Simulation summary

1. ordered In₀.₂₅Ga₀.₂₅Al₀.₅P (No. 38), +1% biaxial (001) strain at constant perpendicular cell length: LDA calculated direct band gap 1.169 eV
2. Al4PAs3 (Pmm2), on the lattice of Ga4PAs3: GGA-PBEsol calculated direct band gap 1.284 eV
3. ordered AlP₀.₂₅As₀.₂₅Sb₀.₅ (No. 82): HSE calculated direct band gap 1.832 eV
4. α-Bi₂SeO₅, +1.6% biaxial (100) strain at constant perpendicular cell length: HSE06+D3(BJ) calculated direct band gap 4.255 eV
5. GeSe (Cmcm): HISS+SOC (remark: doubtful) calculated direct band gap 0.577 eV [measured: GeSe (Pnma): smallest direct gap = 1.15 eV (single crystal, room-temperature absorption)]
6. half-Heusler HfPdSn, under an applied pressure of 1.5 GPa: r2SCANh calculated direct band gap 2.006 eV
7. Pb₂CdSnTe₄ (No. 160), +2% [0001] uniaxial strain: HSE calculated direct band gap 1.087 eV, strain energy 0.809 meV per atom, stress along the uniaxial loading direction (positive for tension) 0.459 GPa
8. La₂SeF₂Cl₂ (No. 166), +2.4% [11̄00] uniaxial strain: DD-r2SCANH+SOC calculated direct band gap 4.558 eV